Simulation summary

With r2SCAN, we obtain for Co1 N2 Se2 Zr2 [R-3m, No. 166] a volume of 15.9 Å³/atom.
With r2SCAN, we obtain for Ge2 Nb2 O7 [P2_1, No. 4] a density of 4.88 g/cm³, an energy above competing phases of 125 meV/atom and a cohesive energy of 5.89 eV/atom.
With r2SCAN, we obtain for AcHfN2 [R-3m] a net magnetic moment of 0.00 μB/atom.
With the study of doping limits (r2SCAN, against HSE06's band edges), we obtain for Ba1 F1 Mg1 P1 [P4/nmm, No. 129] a p-type doping limit above the valence-band top of 0.45 eV, a n-type doping limit below the conduction-band bottom of -0.29 eV and a higher doping limit of 0.45 eV.
Calculations on As7 N1 Sr6 [P1, No. 1] with r2SCAN+rVV10 yield a formation energy of -1.05 eV/atom.
With r2SCAN+rVV10, we obtain for Cs2AgNbS4 [Fddd] a density of 3.89 g/cm³, an energy above competing phases of -35 meV/atom and a cohesive energy of 4.19 eV/atom.
With r2SCAN+rVV10, we obtain for a (100)-oriented surface of Ag1 Cs1 Hf1 Te3 [P2_1/m, No. 11] a surface energy of 0.40 J/m2.
With r2SCAN+rVV10, we obtain for B4 Mg1 [Pnma, No. 62] a volume of 8.9 Å³/atom. Experimentally, B4 Mg1 (Pnma) has a volume of 9.04 Å³/atom (diffraction).
Calculations on In1 Li1 Sb4 Sn2 [I-42m, No. 121] with r2SCAN+rVV10 yield a formation energy of -0.14 eV/atom.
With r2SCAN+rVV10, we obtain for GdCu8Cd3GaGe3Te4Se12 [Pm] a calculated band gap of 0.09 eV.
With BEEF-vdW, we obtain for Be1 Co1 Ni1 Si1 [F-43m, No. 216] a density of 6.44 g/cm³, an energy above competing phases of 34 meV/atom and a states at Fermi level of 0.53 per eV per atom.
Calculations on B1 Li1 S4 Zn2 [I-4, No. 82] with HSE06 yield a volume of 17.2 Å³/atom.